PET-OMat-S (machine-learned potential) run on GaAl2N3 [I-4m2] finished: atomic volume = 11.0 Å3/atom
HSE06 run on ZrMoN [P4/nmm], pressurized to 12 GPa finished: atomic volume = 12.7 Å3/atom
HSE12 run on Ag3As [Pmmn] finished: atomic volume = 18.0 Å3/atom
PBEsol run on TiSi2C3 [I-4m2] finished: atomic volume = 11.2 Å3/atom
SevenNet-0 (machine-learned potential) run on CaCu2SiS4 [I-42m] finished: atomic volume = 19.8 Å3/atom
PBEsol run on In4PAsSb2 [P3m1] finished: atomic volume = 30.6 Å3/atom
PBEsol run on Mo2CuAl [P4/mmm] finished: atomic volume = 14.2 Å3/atom
MACE-MPA-0 (machine-learned potential) run on CrMnAl [I4mm] finished: atomic volume = 12.2 Å3/atom
PBEsol+D3 run on CdHgSe2 [Cm] finished: atomic volume = 27.2 Å3/atom
r2SCAN run on CdO [P63/m] finished: atomic volume = 19.7 Å3/atom [expt.: CdO (Fm-3m): volume 12.94 Å³/atom (diffraction)]
r2SCAN run on La2C [P4/mmm] finished: atomic volume = 26.5 Å3/atom
Tersoff (force field) run on BeO [P42/mnm], uniaxially strained by +1.5% along [100] finished: atomic volume = 8.0 Å3/atom [expt.: unstrained BeO (P42/mnm): volume 6.97 Å³/atom (diffraction)]